B2 NiSi (space group Pm-3m)
functional: r²SCAN
remark: doubtful: it includes the strain energy of another functional's geometry
formation energy: -0.22 eV per atom
experiment: NiSi (Pnma): formation enthalpy = -85.3 kJ/mol (298 K)

NiO, sheet, on the lattice of SnO
functional: PBEsol
remark: doubtful
mean distance to the nearest neighbour: 1.905 Å
height between the outermost atoms: 0.462 Å
mean distance from the Ni site to its 4 nearest neighbours: 1.905 Å

zirconium disulfide (space group P-3m1)
functional: PBE+D3(BJ)
lowest optical phonon at the zone centre (negative if imaginary): 157.8 cm⁻¹

zinc-blende CdS (space group F-43m)
functional: PBE
density: 4.585 g/cm³
mean distance to the nearest neighbour: 2.571 Å
lattice constant a: 5.937 Å
mean distance from the Cd site to its 4 nearest neighbours: 2.571 Å
experiment: density = 4.82 g/cm³ (cubic), a = 5.825 Å (zincblende, 298 K)

HfNbCSi (space group R3m), lattice parameters set to TiNbCSi values
functional: PBEsol
mean distance to the nearest neighbour: 2.282 Å
mean distance from the Hf site to its 3 nearest neighbours: 2.176 Å

Ti2TaVSi8 (space group C222)
functional: r²SCAN
density of states within about 0.4 eV of the Fermi level: 0.294 states/eV per atom

body-centered cubic tungsten
functional: PBEsol+SOC
volume: 15.6 Å³ per atom
experiment: volume = 15.85 Å³/atom (diffraction)

GeSiO4 (space group I-4), (110) in-plane biaxial strain of -1.2%
functional: PBEsol
volume: 15.2 Å³ per atom

lanthanum scandate (space group C2/m)
functional: MACE-MPA-0 (machine-learned potential)
shear modulus (Hill average): 47.28 GPa
Young's modulus (Hill average): 124.0 GPa
Poisson's ratio (Hill average): 0.311
longitudinal speed of sound in a polycrystal: 6.100 km/s
transverse speed of sound in a polycrystal: 3.194 km/s
elastic Debye temperature: 416.8 K

TiAl (space group P-6m2), +1% biaxial strain in the (0001) plane
functional: LAK
volume: 17.2 Å³ per atom

MgZnO2 (space group Pmc2_1)
functional: PBEsol
volume: 11.8 Å³ per atom

ZrNBr, sheet
functional: PBE
mean distance to the nearest neighbour: 2.361 Å
height between the outermost atoms: 5.972 Å
lattice constant a: 3.626 Å
lattice constant b: 4.139 Å
mean distance from the Zr site to its 4 nearest neighbours: 2.154 Å

B2 CoFe (space group Pm-3m)
functional: SevenNet-l3i5 (machine-learned potential)
volume: 11.5 Å³ per atom
experiment: volume = 11.66 Å³/atom (diffraction)

gamma-Si3N4 (space group Fd-3m)
functional: LDA
remark: doubtful: it includes the strain energy of another functional's geometry
energy relative to the I-43d structure: -9.83 meV/atom

In3Al3N5P (space group P3m1)
functional: PET-MAD-S 1.6 (machine-learned potential)
bulk modulus: 142 GPa

NbMo (space group Pm-3m)
functional: PET-OMat-S (machine-learned potential)
shear modulus (Hill average): 55.77 GPa
Young's modulus (Hill average): 153.8 GPa
Poisson's ratio (Hill average): 0.379
longitudinal speed of sound in a polycrystal: 5.551 km/s
transverse speed of sound in a polycrystal: 2.454 km/s
elastic Debye temperature: 321.1 K
experiment: Nb0.5Mo0.5 (alloy, bcc, Im-3m): Debye temperature = 380 K (calorimetric)

Y3AlO6 (space group R3)
functional: PBEsol
remark: doubtful: it includes the strain energy of another functional's geometry
formation energy: -3.41 eV per atom

HfTi2Si3C6 (space group P31m)
functional: SCAN
remark: doubtful: it includes the strain energy of another functional's geometry
formation energy: -0.22 eV per atom

SrAl2ZrO6 (space group R32)
functional: PBEsol
volume: 10.2 Å³ per atom

Cd2SSe (space group P3m1), lattice parameters set to Hg2SSe values
functional: HSE06
computed band gap: 1.71 eV

Mo3AlC2 MAX phase, (0001) in-plane biaxial strain of +2.4%, no out-of-plane cell relaxation
functional: AM05
computed band gap: 0.00 eV

GeSi2O6 (space group C2), -2% uniaxial deformation along [001]
functional: PBE
longest distance from Ge to its first shell of neighbours: 1.755 Å
mean transverse strain: 0.473 %

In8P3As5 (space group Amm2)
functional: GFN1-xTB (tight binding)
shear modulus (Hill average): 17.54 GPa
Young's modulus (Hill average): 47.81 GPa
Poisson's ratio (Hill average): 0.363
Vickers hardness (empirical estimate): 2.649 GPa
longitudinal speed of sound in a polycrystal: 3.943 km/s
transverse speed of sound in a polycrystal: 1.830 km/s

Hf3Zr2Si4N (space group R3m)
functional: PBEsol
density: 8.172 g/cm³
mean distance to the nearest neighbour: 2.548 Å
lattice constant a: 3.555 Å
lattice constant c: 47.02 Å
mean distance from the Si site to its 6 nearest neighbours: 2.644 Å